DFT results

At the HSE06 level, Li$_2$SnTeO$_6$ [Pnn2, No. 34] shows a calculated band gap of 4.28 eV. Experiment gives it a band gap of 4.0 eV.
At the PBEsol, with HSE06's band energies level, Ag$_2$Cu$_2$TiS$_4$ (silver copper titanium sulfide) [I$\bar{4}$2m, No. 121] shows a momentum relaxation time of electrons of 33 fs, a size of the Seebeck coefficient with 10¹⁸ electrons per cm³, by that model of 570 μV/K, an electrons' density-of-states mass on HSE06's bands of 2.55 mₑ, a size of the Seebeck coefficient with 10¹⁸ holes per cm³, by that model of 560 μV/K, a holes' density-of-states mass on HSE06's bands of 2.37 mₑ and an electron mobility in the basal plane, where the crystal is tetragonal, trigonal or hexagonal of 48 cm²/(V s).
At the r2SCAN+rVV10 level, LaZnSbO [P4/nmm, No. 129] shows an energy of formation of -1.96 eV per atom.
At the isotropic Eliashberg theory in r2SCAN level, the Sr-Ca-Zn compound SrCaZn$_2$ [Pmc2$_1$, No. 26] shows a superconducting temperature by isotropic Eliashberg theory of 0.2 K.
At the DD-RSH-CAM with spin-orbit coupling level, BaGa$_2$SiS$_6$ [P1, No. 1] shows a calculated excess of the least direct gap over the band gap by DD-RSH-CAM of 0.14 eV.
According to r2SCAN, the (130) face of BaPbHf$_2$O$_6$ (barium lead hafnium oxide) [Imm2, No. 44] has a surface energy of 1.23 J/m².
According to HSE06, Ag$_3$AsS$_4$ [Pmn2$_1$, No. 31] has a net moment of 0.00 μB per atom.
According to r2SCAN+rVV10, MgZn$_2$S$_3$ (magnesium zinc sulfide) [Imm2, No. 44] has a free path beyond which half of the heat is carried at 300 K by the Boltzmann equation in r2SCAN of 230.8 nm, a mean lattice thermal conductivity with one isotope of each element at 300 K by the Boltzmann equation in r2SCAN of 18.03 W/(m K) and a share of the heat-carrying phonons' scattering that is by four-phonon collisions at 300 K by the Boltzmann equation in r2SCAN of 10.3 %.
According to r2SCAN+rVV10, BiIrS (bismuth iridium sulfide) [P2$_1$3, No. 198] has a volume of 19.5 Å³ per atom.
At the r2SCAN level, NiSi2 [Fm-3m] shows a product of λ and the phonons' mean square energy in r2SCAN, with any correction for spin-orbit coupling of 209 meV² and a logarithmic mean energy of the phonons that couple in r2SCAN, with any correction for spin-orbit coupling of 20.2 meV.
At the r2SCAN level, the (11$\bar{1}$) face of Li$_2$ZnF$_4$ (lithium zinc fluoride) [C2/m, No. 12] shows a surface energy of 0.45 J/m².
According to r2SCAN, the Sr-Rh-Sn compound SrRhSn$_3$ [I4mm, No. 107] has a density of 7.06 g/cm³, an energy above competing phases of 8 meV/atom and a states at Fermi level of 0.35 per eV per atom.
According to r2SCAN, CaNb$_2$O$_4$ (calcium niobium oxide) [Pbcn, No. 60] has a bulk modulus of 160 GPa.
At the r2SCAN0 level, AlSiO3 [P-31m] shows a net moment of 0.00 μB per atom.
According to r2SCAN, at 300 K with vibrations, β-CdP$_2$ [P4$_3$2$_1$2, No. 96] has a volume at 300 K with vibrations by r2SCAN of 23.57 Å³ per atom. As measured, it has a volume of 23.04 Å³/atom (diffraction).
At the r2SCAN level, PbBiO$_2$Br [I4mm, No. 107] shows a shear modulus of 27 GPa and a Young's modulus of 68 GPa.
According to r2SCAN+U, NiCoV4O12 [C2] has a shear modulus of 34 GPa and a Young's modulus of 88 GPa.
At the r2SCAN+rVV10 level, the (101) face of Ba-Pb-Bi compound BaPb$_2$Bi$_2$ [I4/mmm, No. 139] shows a surface energy of 0.32 J/m².
At the r2SCAN+rVV10 level, the (010) face of InGaS$_3$ (indium gallium sulfide) [Cmc2$_1$, No. 36] shows a surface energy of 0.14 J/m².
At the r2SCAN level, β-Ga2O3 [C2/m] shows a volume of 10.5 Å³ per atom. As measured, it has a volume of 10.44 Å³/atom (273 K, diffraction).
At the r2SCAN level, the (103) surface of Zr2Ga [I4/mcm] shows a surface energy of 1.97 J/m².
According to r2SCAN with the gap of HSE06, with independent particles, chalcopyrite MgSiP$_2$ [I$\bar{4}$2d, No. 122] has a film's extinction coefficient k at 193 nm of 2.68 and a film's refractive index n at 193 nm of 2.03.
According to HSE06, CuC$_2$N$_3$ [Cmcm, No. 63] has a calculated band gap of 3.51 eV.
According to r2SCAN+U, with HSE06's ε∞, TlFeMo$_2$O$_8$ (thallium iron molybdenum oxide) [P$\bar{3}$, No. 147] has a static permittivity of 12.3.
According to r2SCAN, BaAg$_2$SiS$_4$ (010) [I222, No. 23] has a surface energy of 0.35 J/m².
At the spin-polarised G₀W₀@r2SCAN (with PBEsol+U's spin-orbit coupling added) level, BaMnTeO$_6$ [P312, No. 149] (start: r²SCAN) shows a band gap by G0W0 from r2SCAN with spin-orbit coupling of 4.29 eV, a splitting of the conduction edge between the spins by G0W0 from r2SCAN with spin-orbit coupling of 0.00 eV and a margin from the conduction edge up to the lowest empty d level by G0W0 from r2SCAN with spin-orbit coupling of 0.00 eV.
According to r2SCAN, Ta3Zn [Fm-3m] has a net moment of 0.00 μB per atom.
According to r2SCAN+rVV10, A15 Ti$_3$Au (211) has a work function of 3.82 eV.
At the isotropic Eliashberg theory in PBEsol level, CuAs [P63/mmc] shows a superconducting temperature by isotropic Eliashberg theory of 3.5 K.
At the HSE06 level, GdGaO3 [Pnma] shows a calculated least direct gap of 5.72 eV, a calculated band gap with spin-orbit coupling of 5.70 eV, a density of 8.14 g/cm³ and an energy above competing phases of 39 meV/atom.
At the HSE06 level, celestine (SrSO4) [Pnma] shows a calculated least direct gap of 8.28 eV.
At the HSE06 level, LiVP2O7 [P21] shows a calculated band gap of 3.32 eV.